Simulation summary

We ran Hartree-Fock+SOC on Pb₃S₄Sr (R-3m, #166) (under uniaxial strain of -0.5% in the [1-100] direction) and found that its mean atomic volume is 29.5 Å³/atom.

When AlCOY (R-3m, #166) is calculated with SevenNet-l3i5+D3(BJ) (machine-learned potential), the mean atomic volume is 13.3 Å³/atom.

When SrCO3 (R3m) (+0.75% uniaxial strain along [0001]) is calculated with PBE0-1/3, the mean atomic volume is 13.0 Å³/atom. Experimentally, unstrained SrCO3 (Pnma) has a volume of 12.84 Å³/atom (diffraction).

We ran r2SCAN+SOC on Si₂Ti₂Zr (P4/mbm, #127) and found that its mean atomic volume is 16.3 Å³/atom.